DFT-PBEsol gives ZnNiMg<sub>2</sub> (space group #225) an elastic modulus C<sub>44</sub> of 70.19 GPa, a Drude plasma energy ħω_p averaged over directions of 7.124 eV, a directionally averaged resistivity–mean free path product of 8.606 10⁻¹⁶ Ω m² and a ν<sub>VRH</sub> of 0.304. DFT (LDA) gives Ba2CaSe3 (space group P-3m1) a compression modulus of 47 GPa. GFN1-xTB (tight binding) predicts that h-BN (under uniaxial strain of +1.2% in the [1-100] direction) has a mean atomic volume of 9 Å3/atom. As measured, unstrained BN (P63/mmc) has a volume of 9.04 Å³/atom (diffraction). DFT-r2SCAN gives Be<sub>7</sub>CdS<sub>5</sub>Se<sub>3</sub> (space group #156) (+1.5% (0001) biaxial strain) an energy difference ΔE with respect to the unstrained lattice of 4.204 meV atom⁻¹ and a direction-averaged in-plane stress σ<sub>ip</sub> (positive for tension) of 2.621 GPa. DFT-HSE06 predicts that Al<sub>3</sub>In<sub>2</sub>N<sub>5</sub> (space group #166) (at a pressure of 7.5 GPa) has a calculated lowest direct bandgap of 3.926 eV. SevenNet-l3i5 (machine-learned potential) gives Al<sub>4</sub>PtLaGe<sub>2</sub> (space group #166) (keeping the LaNiAl<sub>4</sub>Ge<sub>2</sub> lattice) (remark: without LO-TO splitting) an ω<sub>max</sub>(Γ) of 284 1/cm. r2SCAN+D3(BJ) predicts that HfSe<sub>2</sub>IBr (space group #5) has an average nearest-neighbor distance around I (CN = 2) of 2.952 angstrom and an average nearest-neighbor distance around Br (CN = 2) of 2.782 angstrom. DFT-r2SCAN predicts that Co3Si (space group P63/mmc) (+1% biaxial strain in the (10-10) plane) has a c of 3.948 angstrom, a D<sub>calc</sub> of 8.290 g cm⁻³, an average nearest-neighbor distance of 2.427 angstrom, a shortest center-to-vertex distance in the Co coordination polyhedron of 2.426 angstrom, a longest Co bond length in the first coordination shell of 2.472 angstrom and an out-of-plane strain normal to (10-10) of -0.677 %. In experiments on unstrained Co3Si (P63/mmc), a = 4.98, c = 4.07 Å (powder). r2SCAN+D4 predicts that GaBrI<sub>2</sub> (space group #2) has a calculated energy band gap of 2.6 eV. DFT-PBEsol predicts that Ag3TaSe2Te2 (space group Cmm2) has a zero-frequency electronic refractive index (directional average) of 2.576. BEEF-vdW gives Ge<sub>2</sub>S<sub>3</sub>Te (space group #156) a mean atomic volume of 24 Å3/atom. DFT-r2SCAN gives Zn<sub>3</sub>PbS<sub>4</sub> (space group #215) a mean atomic volume of 23 Å3/atom. DFT-PBEsol gives Ga<sub>3</sub>Zn (space group #139) a mean atomic volume of 17 Å3/atom. DFT-PBEsol gives PbHf<sub>3</sub>O<sub>8</sub> (space group #121) an orientationally averaged electronic relative permittivity ε<sub>r</sub>,∞ of 5.872, a zero-frequency electronic refractive index (directional average) of 2.423 and an optical anisotropy Δn (n<sub>e</sub> − n<sub>o</sub>) of -0.151. PET-OMat-S (machine-learned potential) predicts that LaInTe (space group P4/nmm) has a compression modulus of 42 GPa. DFT-r2SCAN predicts that SnGe<sub>2</sub>SiO<sub>8</sub> (space group #10) has a harmonic average of the effective mass of holes over crystal directions of 1.413 m₀. DFT-PBEsol predicts that HgAg<sub>2</sub>Cl<sub>2</sub>Br<sub>2</sub> (space group #5) has an E<sub>form</sub> of -0.5 eV atom⁻¹. BEEF-vdW gives Zn<sub>2</sub>IrY<sub>3</sub> (space group #123) an E<sub>form</sub> of -0.6 eV atom⁻¹. DFT-PBEsol predicts that CsFr<sub>3</sub>Br<sub>4</sub>Cl<sub>4</sub> (space group #38) has an orientationally averaged electronic relative permittivity ε<sub>r</sub>,∞ of 3.353 and a zero-frequency electronic refractive index (directional average) of 1.831. DFT-PBEsol predicts that AgLi<sub>4</sub>Cl<sub>5</sub> (space group #166) has a lowest zone-centre optic mode frequency (negative when imaginary) of 46.98 1/cm, an orientationally averaged electronic relative permittivity ε<sub>r</sub>,∞ of 3.428, a zero-frequency electronic refractive index (directional average) of 1.851 and an optical anisotropy Δn (n<sub>e</sub> − n<sub>o</sub>) of -0.006. DFT-PBEsol gives Ir<sub>3</sub>Nb<sub>2</sub>Mg (space group #123) a product of resistivity and electron mean free path in the ab plane of 6.501 10⁻¹⁶ Ω m², a ρλ figure of merit for c-axis transport of 10.35 10⁻¹⁶ Ω m², a ν<sub>VRH</sub> of 0.309, a longitudinal wave velocity of the polycrystalline aggregate of 4.826 km s⁻¹, a v<sub>t</sub> (polycrystal) of 2.538 km s⁻¹ and a Θ<sub>D</sub> (elastic) of 339.7 K. HSE03+SOC predicts that Al<sub>3</sub>Ni<sub>2</sub>Mo (space group #123) has a density of states within about 0.2 eV of the Fermi energy of 0.295 states/eV per atom. B1WC predicts that Li<sub>2</sub>H<sub>6</sub>PtO<sub>6</sub> (space group #147) (-1.5% (0001) biaxial strain) has a calculated energy band gap of 4.4 eV. BLYP gives CaCrMnP2 (space group I-4m2) (+1.5% biaxial strain in the (100) plane) a total magnetic moment per atom of 0.6 μB/atom.